Computed values

| compound | symmetry | measured | theory | remark | B/G | P-wave velocity VP [km/s] | S-wave velocity VS [km/s] | vm [km/s] | θD [K] | amorphous limit of the lattice thermal conductivity [W/(m K)] |
|---|---|---|---|---|---|---|---|---|---|---|
| Sr8Bi5I | I-4 | - | r2SCAN+rVV10 | - | 1.59 | 3.08 | 1.80 | 2.00 | 179 | 0.33 |
| Ca2PdZn3Ga4 | P-4m2 | - | r2SCAN | metallic, and in good metals electrons carry most of the heat | 2.47 | 4.28 | 2.19 | 2.46 | 275 | 0.68 |
| Ba2Pd3 | Cmce | - | r2SCAN | metallic, and in good metals electrons carry most of the heat | 3.17 | 3.23 | 1.52 | 1.71 | 173 | 0.40 |
| LaYRuCu | F-43m | - | r2SCAN | metallic, and in good metals electrons carry most of the heat | 3.44 | 3.97 | 1.82 | 2.05 | 219 | 0.55 |
| Zr8Pd3Zn | P4/mmm | - | r2SCAN | metallic, and in good metals electrons carry most of the heat | 2.43 | 4.96 | 2.56 | 2.87 | 314 | 0.76 |
| In(O2)F4 | C2/m | - | r2SCAN+rVV10 | - | 2.49 | 5.15 | 2.63 | 2.95 | 384 | 1.1 |
| YPd2Ga2 | I4/mmm | - | r2SCAN | metallic, and in good metals electrons carry most of the heat | 5.13 | 4.13 | 1.63 | 1.84 | 209 | 0.59 |
| Ti4CrAl3 | P4/mmm | - | r2SCAN | metallic, and in good metals electrons carry most of the heat | 2.17 | 6.81 | 3.64 | 4.06 | 484 | 1.3 |
| Y6BiO12 | R-3 | - | r2SCAN | - | 2.10 | 6.53 | 3.52 | 3.93 | 486 | 1.3 |
| YIr2Zn4 | P42/mnm | - | r2SCAN | metallic, and in good metals electrons carry most of the heat | 6.26 | 3.81 | 1.38 | 1.57 | 184 | 0.57 |
| wurtzite-stannite copper zinc germanium sulfide | - | Cu2ZnGeS4 (I-42m): Debye temperature = 340 K (polycrystal, from elastic constants, from ultrasonic pulse-echo speeds of sound) | r2SCAN | - | 2.21 | 5.47 | 2.91 | 3.25 | 365 | 0.90 |
| TaMo3Fe8 | P3m1 | - | r2SCAN | metallic, and in good metals electrons carry most of the heat | 1.84 | 6.06 | 3.40 | 3.79 | 477 | 1.3 |
| BaInSi | Imma | - | r2SCAN | metallic, and in good metals electrons carry most of the heat | 1.33 | 4.02 | 2.46 | 2.72 | 264 | 0.53 |
| Ti2IrSe6 | C2/m | - | r2SCAN+rVV10 | metallic, and in good metals electrons carry most of the heat | 1.91 | 3.19 | 1.77 | 1.97 | 210 | 0.48 |
| Sr3SiO | Pnma | - | r2SCAN+rVV10 | - | 1.39 | 5.02 | 3.04 | 3.36 | 341 | 0.72 |
| ordered Sc2Ga2.5Al0.5 | P4/m | - | r2SCAN | metallic, and in good metals electrons carry most of the heat | 1.50 | 5.83 | 3.47 | 3.84 | 432 | 1.0 |
| Cu3RhO6 | R3 | - | r2SCAN | - | 2.44 | 6.99 | 3.60 | 4.03 | 562 | 1.7 |
| Sr2VN3 | Cmcm | - | r2SCAN | - | 2.15 | 5.91 | 3.17 | 3.54 | 411 | 1.0 |
| ZnSnSi2O6 | C2/c | - | r2SCAN | - | 1.81 | 5.74 | 3.24 | 3.60 | 453 | 1.2 |
| palladinite (palladium(II) oxide) | - | - | r2SCAN | - | 4.98 | 5.30 | 2.11 | 2.39 | 307 | 0.98 |
| Cs2LiScI6 | P-3m1 | - | r2SCAN+rVV10 | - | 2.66 | 2.18 | 1.09 | 1.22 | 107 | 0.21 |
| Ca5Sn2Bi | I4/mcm | - | r2SCAN | - | 1.31 | 4.14 | 2.55 | 2.81 | 264 | 0.51 |
| Sm2Zn17 | R-3m | - | r2SCAN | metallic, and in good metals electrons carry most of the heat | 1.47 | 4.77 | 2.85 | 3.15 | 375 | 0.93 |
| double perovskite Ba2DyReO6 | - | - | r2SCAN | - | 2.24 | 5.56 | 2.94 | 3.29 | 399 | 1.1 |